According to PET-OMat-S (machine-learned potential), In4P3N (P-43m) has a ΔE_mix vs. F-43m InP and F-43m InN of 86.87 meV per atom.

According to DFT-r2SCAN, SrCaHgP2 (Cmc21) has a lowest ω_opt(Γ) (< 0 if imaginary) of 50.15 1/cm, a lattice thermal conductivity at 300 K, averaged over x, y and z of 1.568 W/(m·K) and an isotropic average of the lattice thermal conductivity tensor at 300 K in the absence of isotopic disorder of 1.574 W/(m·K).

At the DFT-PBEsol level, Pb2TiSe2S2 (Fmm2) shows a formation enthalpy of -0.73 eV/atom.

At the DFT-HSE06 level, GeO2 (P1) shows a computed direct gap E_g,dir of 5.699 eV. In experiments on GeO2 (rutile, P42/mnm), the band gap is 4.68 eV (10 K, optical absorption).

According to TASK, BeSnPAs (Cc) has a CBM effective mass of 0.31 m_e.

At the DFT-r2SCAN level, KBeSb (P63/mmc) shows a cell volume per atom of 27.8 Å³ per atom.

At the r²SCAN+rVV10 level, MoCo (Pmma) shows a computed band gap of 0.00 eV.

According to HISS, Y3AuZn2 (P4/mmm) has a cell volume per atom of 23.1 Å³ per atom.

At the DFT-r2SCAN level, Ba2SrGa2AsP3 (Cm) (remark: doubtful: the gap is so narrow that the bands may be inverted) shows a m_h* (harmonic average over directions) of 0.289 m_e.

According to MACE-MPA-0 (machine-learned potential), Nb3Ga2 (P4/mbm) has a lowest ω_opt(Γ) (< 0 if imaginary) of 92.71 1/cm.

At the Stillinger-Weber (force field) level, Cd4HgS4Te (Imm2) shows a Voigt–Reuss–Hill shear modulus of 31.10 GPa, a Hill Young's modulus E_H of 79.20 GPa, a polycrystalline Poisson's ratio ν (Hill average) of 0.274, a v_L (polycrystal) of 4.194 km/s, a transverse sound velocity v_t of the polycrystalline aggregate of 2.341 km/s and an elastic-constant Debye temperature T_D of 260.2 K.

According to DFT-r2SCAN, Pb2Si (Imma) has a density of 7.489 g/cm3, a mean nearest-neighbor separation of 2.593 angstrom, an a-axis lattice constant of 3.754 angstrom, a b of 14.48 angstrom, a c lattice constant of 7.220 angstrom and a mean Pb-site bond distance (CN = 4) of 3.037 angstrom.

At the mBEEF level, LaIrAsO (P4/nmm) shows an electronic DOS in a window of about ±0.2 eV centered on the Fermi energy of 0.295 states/eV per atom.

According to vdW-DF-cx, InSbCl6 (P312) has a lowest ω_opt(Γ) (< 0 if imaginary) of 33.97 1/cm.

At the DFT-PBEsol level, RbHgGaF6 (P312) shows a CBM effective mass of 0.75 m_e.

According to WC, Na2LaScTe4 (P2/m) has a computed band gap of 1.00 eV.

According to DFT-HSE06, Ba3Ti2S7 (I4/mmm) (remark: doubtful) has a computed band gap of 0.62 eV.

At the DFT-r2SCAN level, ordered AlP0.4As0.4Sb0.2 (Imm2) (at 2 GPa) shows a computed band gap of 1.15 eV.

At the DFT-PBEsol level, Pb5Se4Te (R-3m) (at 8 GPa) shows a cell volume per atom of 26.0 Å³ per atom.

At the DFT-PBEsol level, ZrSn2SSe5 (P3m1) shows a CBM effective mass of 0.43 m_e.

According to GFN1-xTB (tight binding), ZrSe (P63mc) has a structural energy difference relative to the P-6m2 form of 14.03 meV per atom.

According to DFT-PBEsol, Sr3VO4 (P2/c) has a transverse sound velocity v_t of the polycrystalline aggregate of 3.474 km/s, an elastic-constant Debye temperature T_D of 470.6 K and a m_h* (harmonic average over directions) of 3.782 m_e.

According to DFT (LDA), Rb2AuBr (R-3m) has a computed band gap of 2.67 eV.

According to DFT (LDA), Ir7Sn (Fm-3m) has a cell volume per atom of 14.5 Å³ per atom.

At the PET-MAD-S 1.6 (machine-learned potential) level, FrCs2I3Cl6 (C2/m) shows a formation enthalpy of -1.40 eV/atom.

At the DFT-PBEsol level, ZrAuIn2 (P4/mmm) shows a lowest ω_opt(Γ) (< 0 if imaginary) of 62.03 1/cm.

According to DFT-PBEsol, B6P2AsSb3 (P3m1) (under biaxial strain of -2.4% in the (10-10) plane) has a lowest ω_opt(Γ) (< 0 if imaginary) of 62.37 1/cm.

At the PET-OMat-S (machine-learned potential) level, TaTiSn2C4 (P3m1) (remark: without LO-TO splitting) shows a maximum zone-center phonon frequency (no LO-TO splitting) of 647 1/cm.

At the DFT-HSE06 level, InBNP (R3m) shows a computed band gap of 0.93 eV.

According to DFT-r2SCAN, Pb3Mg3Se5Te (P3m1) (on the lattice of Cd3Mg3Se5Te) has a mean nearest-neighbor separation of 2.596 angstrom and a mean Pb-site bond distance (CN = 4) of 2.820 angstrom.

At the DFT-HSE06 level, ZrTiAg (I4mm) (remark: without LO-TO splitting) shows a maximum zone-center phonon frequency (no LO-TO splitting) of 259 1/cm.

At the DFT-HSE06 level, ordered Sr0.5Ca0.5ZrO3 (Imm2) (in the SrCaTi2O6 lattice) (remark: without LO-TO splitting) shows a maximum zone-center phonon frequency (no LO-TO splitting) of 956 1/cm.